DFT results

RuCoCu2 (P3m1) was studied in PET-OMat-S (machine-learned potential), where its c44 equals 59.65 GPa, its polycrystalline Poisson's ratio ν (Hill average) equals 0.304, its isotropic aggregate VP equals 5.275 km s⁻¹, its S-wave velocity of the polycrystalline material equals 2.797 km s⁻¹ and its Debye temperature from elastic wave velocities equals 403.2 K.

Within r2SCAN+rVV10, tin at the arsenic position (site 1 of 4) in Al8As7Sb (C2) (14.3% Sn doping) is found to have a calculated maximum gap around the Fermi energy of 0.984 eV and a calculated gap between the highest occupied and lowest unoccupied levels of 0.000 eV.

Germanium at the phosphorus position (site 2 of 2) in In2Ga2P3As (Pmm2) (16.7% Ge doping) was studied in DFT-PBEsol, where its cell length a equals 4.068 angstrom, its b lattice parameter equals 7.921 angstrom, its lattice parameter c equals 5.852 angstrom, its average distance from the dopant site to its 4 nearest neighbors equals 2.513 angstrom and its relative change in volume per atom equals 1.407 %.

Within PET-MAD-S 1.6 (machine-learned potential), ScGaF6 (R-3) is found to have a K0 of 22 GPa.

Within AM05, a neutral vacant germanium site (site 4 of 5) in Ge5Si7 (P1) (24-atom cell, Ge-rich growth conditions) (remark: doubtful: it includes the strain energy of another functional's geometry) is found to have a formation energy E_f of 2.56 eV.

Within DFT (LDA), a freestanding sheet of berndtite (tin disulfide) (P-3m1) (N = 3 layers) is found to have an ionization potential of 6.68 eV. In experiments on SnS2 (P-3m1), the ionisation energy is 6.44 eV (single crystal, 300 K, slight surface contamination, possible band bending, XPS).

A neutral native oxygen interstitial in rutile-type silica (24-atom supercell at -3.6% (001) epitaxial strain) was studied in HSE06@PBE, where its calculated maximum gap around the Fermi energy equals 7.816 eV and its calculated gap between the highest occupied and lowest unoccupied levels equals 7.816 eV. In the lab, undoped SiO2 (P42/mnm) shows an optical gap of 8.75 eV (single crystal, 290 K, optical absorption threshold).

A (101) slab of theta-Al2Cu (t_film = 9.4 Å) was studied in r2SCAN+D3(BJ), where its DOS within ~0.2 eV of EF equals 0.343 states/eV per atom.

Within DFT-PBE, a (100) slab of Pb5S3Se2 (Imm2) (t_film = 4.3 Å) is found to have an ionization potential of 4.75 eV.

Silver at the zinc position in MgZnO2 (P3m1) (+0.8% biaxial strain in the (0001) plane, 1/9 doping) was studied in DFT-PBE, where its net spin magnetization integrated over the cell equals 0.999 Bohr magnetons and its largest atomic spin magnetic moment equals 0.274 Bohr magnetons.

Silicon at the arsenic position in RbKAs2F12 (P-1) (substituted fraction x = 1/4) was studied in DFT-r2SCAN (remark: doubtful: it includes the strain energy of another functional's geometry), where its ΔE_sub equals -2.13 eV.

A (010) slab of HfZrS4 (P2_1/c) (t_film = 6.3 Å) was studied in HSE06@PBE, where its electron affinity (EA) equals 4.08 eV.

Within DFT-PBEsol, rhombohedral LaGaO3 (R-3c) is found to have a cell length a of 5.528 angstrom, a lattice parameter c of 13.28 angstrom, a ρ of 7.279 g/cm^3, a ⟨dNN⟩ of 2.060 angstrom and an average nearest-neighbor distance around Ga (CN = 6) of 1.975 angstrom. Measurements on it find a = 5.579, c = 13.54 Å (high-temperature, LaAlO3 type, high-temperature phase, hexagonal axes). Measurements on LaGaO3 (perovskite, Pnma) find a density of 7.208 g/cm³ (from unit-cell volume).

The (001) surface of ReSTe (F-43m) (5.1 Å film) was studied in DFT-PBE, where its ⟨dNN⟩ equals 2.467 angstrom, its film thickness measured between the outermost atomic centers equals 3.383 angstrom and its separation of the closest pair of atoms equals 2.309 angstrom.

A (001) slab of HfGa2-type TiAl2 (t_film = 6.0 Å) was studied in DFT-r2SCAN, where its DOS within ~0.2 eV of EF equals 0.384 states/eV per atom.

A (001) slab of CoAl2 (P2/m) (t_film = 6.3 Å) was studied in DFT (LDA), where its DOS within ~0.2 eV of EF equals 0.625 states/eV per atom.

A (100) slab of potassium trisulfide (Cmc2_1) (t_film = 14.3 Å) was studied in SevenNet-l3i5 (machine-learned potential), where its surface energy γ equals 0.19 J/m^2.

silver bifluoride (R-3m) was studied in HSE06@PBE, where its calculated maximum gap around the Fermi energy equals 3.702 eV and its calculated gap between the highest occupied and lowest unoccupied levels equals 3.702 eV.

Carbon at the nitrogen position in germanium nitride (I-43d) (12.5% C doping) was studied in DFT-PBEsol, where its cell length a equals 6.861 angstrom, its average distance from the dopant site to its 3 nearest neighbors equals 1.898 angstrom and its relative change in volume per atom equals 2.102 %.

Within DFT-PBEsol, a (010) slab of TiPdSi2 (Pmn2_1) (t_film = 11.4 Å) is found to have a ⟨dNN⟩ of 2.490 angstrom, a film thickness measured between the outermost atomic centers of 9.869 angstrom and a separation of the closest pair of atoms of 2.404 angstrom.

Within PET-MAD-S 1.6 (machine-learned potential), ScGaN2 (Pmc21) is found to have a V/N of 12.8 Å³/atom.

A neutral vacant molybdenum site (site 2 of 2) in WMoSi4 (P2) (36-atom supercell, referenced to the pure elements) was studied in PET-MAD-S 1.6 (machine-learned potential), where its formation energy E_f equals 2.72 eV.

Within HSE06@PBE, the (010) surface of HfZrO4 (P21/m) (5.4 Å film) is found to have a calculated smallest direct gap of 4.733 eV.

A (010) slab of Al4P3As (Cm) (t_film = 5.9 Å) was studied in PBE+D3(BJ) (remark: doubtful: it includes the strain energy of another functional's geometry), where its surface energy γ equals 1.20 J/m^2.

Within PBE+SOC, Cu3TaSe2S2 (Cmm2) (remark: doubtful: it includes the strain energy of another functional's geometry) is found to have a heat of formation of -0.57 eV/atom.

A (110) slab of bcc tantalum (t_film = 11.6 Å) was studied in DFT-PBEsol, where its surface energy γ equals 2.60 J/m^2. Measurements on Ta (Im-3m) find a mean surface energy of 2.5 J/m² (solid at melting point).

The (100) surface of LaCo2B2 (I4/mmm) (3.6 Å film) was studied in DFT-PBEsol, where its ⟨dNN⟩ equals 2.075 angstrom, its film thickness measured between the outermost atomic centers equals 2.117 angstrom and its separation of the closest pair of atoms equals 1.894 angstrom.

Within DFT-PBEsol, the (001) surface of MgTa2O6 (P42/mnm) (13.8 Å film) is found to have an ionization potential of 7.43 eV.

GaAl2As3 (P3m1) (biaxially strained by +1% in the (0001) plane ({111} in cubic notation)) was studied in DFT-r2SCAN, where its calculated maximum gap around the Fermi energy equals 1.395 eV and its calculated gap between the highest occupied and lowest unoccupied levels equals 1.395 eV.

Within DFT-PBEsol, a (100) slab of GaAl2AsSb2 (Imm2) (t_film = 6.4 Å) is found to have a surface energy γ of 0.66 J/m^2.

In2AlAsSb2 (P3m1) was studied in HSE03, where its calculated band gap equals 0.00 eV.

Within DFT-HSE06, a (100) slab of PbSnS2 (C2/m) (t_film = 20.6 Å) is found to have a calculated band gap of 0.90 eV. Experiment gives bulk PbSnS2 (Pnma) an optical gap of 1.05 eV.